{"compound": "InAl2P2As", "space_group": "P3m1", "system": "(11-20) surface, 8.0 Å film", "method": "RPBE", "EA [eV]": 4.03}
{"compound": "Ba₃NNa", "space_group": "#194", "method": "rev-vdW-DF2", "average DOS within approximately ±0.2 eV of the Fermi level [states/eV per atom]": 0.699}
{"compound": "S₂Zr", "space_group": "#186", "system": "2D form, 3 layers thick", "method": "HSE06@PBE", "remark": "doubtful", "ionization potential (IP) [eV]": 6.85, "experimental value": "S2Zr (P-3m1): ionisation energy = 6.9 eV (single crystal, (001) face, photoemission threshold)"}
{"compound": "F₄Sn", "space_group": "#139", "system": "In at the Sn position (In_{Sn}), site fraction 1/5", "method": "r2SCAN+D3(BJ)", "a-axis lattice constant [Å]": 4.073, "mean dopant–neighbour distance over the 6 closest atoms [Å]": 2.077, "atomic volume change ΔΩ/Ω0 [%]": 2.112}
{"compound": "ordered In₀.₅Ga₀.₅S₀.₅Se₀.₅", "space_group": "#160", "system": "2D form, 2 layers thick", "method": "r2SCAN+D3(BJ)", "cleaving energy [J m-2]": 0.27}
{"compound": "orthorhombic GeNi(100)", "space_group": "#62", "system": "d_slab = 7.9 Å", "method": "DFT-LDA", "surface energy [J m-2]": 2.25}
{"compound": "MoPdS₆Ti", "space_group": "#8", "method": "DFT-LDA", "average DOS within approximately ±0.4 eV of the Fermi level [states/eV per atom]": 0.246}
{"compound": "ordered Cd₀.₇₅Hg₀.₂₅Te", "space_group": "#6", "system": "neutral Hg vacancy (V_{Hg}), 32-atom cell, chemical potentials of the pure elements", "method": "DFT (PBEsol)", "ΔEf [eV]": 1.87}
{"compound": "cubic antiperovskite ClLi₃O", "system": "F at the O position (F_{O}), site fraction 1/8", "method": "AM05", "remark": "doubtful: the moment doesn't fit the electron count, so bands are partly filled on this k-mesh", "total magnetic moment per cell [μ_B]": 0.628, "maximum local spin moment [μ_B]": 0.010}
{"compound": "Fe4Se3S", "system": "sheet", "method": "DFT (PBE)", "remark": "doubtful", "⟨dNN⟩ [Å]": 2.213, "thickness d from the bottommost to the topmost atom [Å]": 2.785, "a-axis lattice constant [Å]": 5.173, "average distance between S and its 4 nearest neighbours [Å]": 2.157, "average distance between Se and its 4 nearest neighbours [Å]": 2.307}
{"compound": "BaFe₂O₈P₂(100)", "space_group": "#2", "system": "d_slab = 12.1 Å", "method": "DFT (PBE)", "⟨dNN⟩ [Å]": 1.718, "slab thickness between the outermost nuclei [Å]": 11.30, "minimum atomic pair distance r_min [Å]": 1.523}
{"compound": "cubic Mg₂Sn(111)", "system": "d_slab = 7.9 Å", "method": "DFT (PBE)", "EA [eV]": 3.07}
{"compound": "ordered In₀.₅Ga₀.₅S₀.₇₅Se₀.₂₅", "space_group": "#156", "system": "Cl at the S position (Cl_{S}) (site 3 of 3), site fraction 1/12", "method": "SevenNet-0+D3(BJ) (machine-learned potential)", "substitutional energy [eV]": -0.44}
{"compound": "TaNbW2Mo2", "space_group": "Amm2", "method": "SevenNet-0 (machine-learned potential)", "G_Hill [GPa]": 31.27, "modulus of elasticity (Hill average) [GPa]": 89.85}
{"compound": "tetragonal O₂Zr", "system": "Sc at the Zr position (Sc_{Zr}), site fraction 1/8", "method": "DFT (r2SCAN)", "a-axis lattice constant [Å]": 3.619, "c lattice constant [Å]": 5.176, "mean dopant–neighbour distance over the 4 closest atoms [Å]": 2.097, "atomic volume change ΔΩ/Ω0 [%]": -0.065}
{"compound": "NbSSe", "space_group": "#187", "system": "neutral Nb vacancy (V_{Nb}) (site 3 of 3), supercell of 36 atoms", "method": "PBE+D3(BJ)", "mean radial displacement of the defect's first coordination shell (positive outward) [Å]": -0.082, "maximum host-atom displacement Δr_max [Å]": 0.083}
{"compound": "Au₃Mg₂", "space_group": "#164", "system": "Pb at the Mg position (Pb_{Mg}), doped with 25% lead", "method": "DFT (PBE)", "average DOS within approximately ±0.4 eV of the Fermi level [states/eV per atom]": 0.345}
{"compound": "N₄Nb₃V", "space_group": "#187", "method": "DFT (PBE)", "average DOS within approximately ±0.2 eV of the Fermi level [states/eV per atom]": 0.147}
{"compound": "AuCuSnBi", "space_group": "P3m1", "method": "DFT-LDA", "remark": "doubtful: it includes the strain energy of another functional's geometry", "formation enthalpy [eV/atom]": 0.05}
{"compound": "MoN₂Zr", "space_group": "#187", "method": "PET-MAD-S 1.6 (machine-learned potential)", "bulk modulus B [GPa]": 217}
{"compound": "BiF₂N₂Sb", "space_group": "#15", "system": "2D form, 2 layers thick", "method": "PBE+D3(BJ)", "theoretical electronic band gap [eV]": 1.85}
{"compound": "AgCa₂Ga(010)", "space_group": "#38", "system": "d_slab = 8.2 Å", "method": "DFT (PBEsol)", "⟨dNN⟩ [Å]": 2.852, "slab thickness between the outermost nuclei [Å]": 6.020, "minimum atomic pair distance r_min [Å]": 2.589}
{"compound": "WC-type NTa", "system": "neutral N vacancy (V_{N}), -1% biaxial (0001) strain, 36-atom supercell, Ta-rich conditions", "method": "PET-OMat-S (machine-learned potential)", "ΔEf [eV]": 1.37}
{"compound": "ordered Sc₀.₆In₀.₄N", "space_group": "#12", "method": "DFT (PBE)", "a-axis lattice constant [Å]": 10.71, "unit-cell edge length b [Å]": 3.266, "c lattice constant [Å]": 7.970, "conventional unit-cell parameter β [degrees]": 119.4}
{"compound": "CoSiV(110)", "space_group": "#216", "system": "d_slab = 11.5 Å", "method": "DFT (PBE)", "⟨dNN⟩ [Å]": 2.294, "slab thickness between the outermost nuclei [Å]": 9.495, "minimum atomic pair distance r_min [Å]": 2.249}
{"compound": "ordered InAs₀.₂₅P₀.₅Sb₀.₂₅", "space_group": "#121", "method": "MACE-MPA-0 (machine-learned potential)", "polycrystalline shear wave velocity [km/s]": 2.063, "θD from the mean sound velocity [K]": 222.8}
{"compound": "B11 AgTi(110)", "system": "d_slab = 8.1 Å", "method": "DFT (PBE)", "average DOS within approximately ±0.2 eV of the Fermi level [states/eV per atom]": 1.149}
{"compound": "ferroelectric LiO₃Ta", "system": "Zr at the Ta position (Zr_{Ta}), site fraction 1/8", "method": "DFT (PBE)", "total magnetic moment per cell [μ_B]": 0.999, "maximum local spin moment [μ_B]": 0.074}
{"compound": "S₄SnZr", "space_group": "#10", "system": "2D form, number of layers: 1", "method": "DFT-LDA", "cleaving energy [J m-2]": 0.31}
{"compound": "B₄Co₄ScY", "space_group": "#123", "system": "neutral Sc vacancy (V_{Sc}), supercell of 40 atoms", "method": "DFT (PBE)", "average DOS within approximately ±0.4 eV of the Fermi level [states/eV per atom]": 0.462}
{"compound": "B₄Fe₂Mo(001)", "space_group": "#71", "system": "d_slab = 12.5 Å", "method": "optB86b-vdW", "remark": "doubtful: it includes the strain energy of another functional's geometry", "surface energy [J m-2]": 2.83}
{"compound": "CGe₃", "space_group": "#156", "system": "neutral Ge vacancy (V_{Ge}) (site 4 of 6), in the carbon-rich limit, using a cell of 32 atoms", "method": "PET-MAD-S 1.6 (machine-learned potential)", "ΔEf [eV]": 1.49}